Calculated properties

Q: What does DFT (r2SCAN) give for Mg3B7O13S [I-4c2, No. 120]?
A: The V/N is 9.1 Å³ per atom.

Q: What does DFT (r2SCAN) give for Y3PdAl3Sn2 [P-62m, No. 189]?
A: The V/N is 22.0 Å³ per atom.

Q: What does DFT (r2SCAN) give for VMo [Imma]?
A: The V/N is 14.3 Å³ per atom.

Task: estimate the DFT (r2SCAN) result for Lu2CuB4O10 [P21/c, No. 14].
Answer: V/N 8.8 Å³ per atom
Experiment gives Lu2CuB4O10 (P21/c) a volume of 8.85 Å³/atom (diffraction).

Task: estimate the DFT (r2SCAN) result for Ta2Fe3Co [P63/mmc, No. 194].
Answer: V/N 13.3 Å³ per atom

Q: What does r2SCAN+rVV10 give for C13H10FNO [P-1, No. 2]?
A: The V/N is 9.1 Å³ per atom.

Q: What does DFT (r2SCAN) give for CsSrIrH6 [P312, No. 149]?
A: The V/N is 18.4 Å³ per atom.

Q: What does DFT (r2SCAN) give for Li2PaMoO6 [P-1, No. 2]?
A: The V/N is 11.7 Å³ per atom.

Task: estimate the DFT (r2SCAN) result for Hf5Nb [P-62m, No. 189].
Answer: V/N 21.7 Å³ per atom

Q: What does r2SCAN+U give for MgCrF5 [C2/c, No. 15]?
A: The V/N is 11.9 Å³ per atom.

Task: estimate the r2SCAN+rVV10 result for Sr2BiSe4 [Pbam, No. 55].
Answer: V/N 29.6 Å³ per atom

Q: What does r2SCAN+rVV10 give for Cs3RbNa2As2 [P3m1, No. 156]?
A: The V/N is 38.1 Å³ per atom.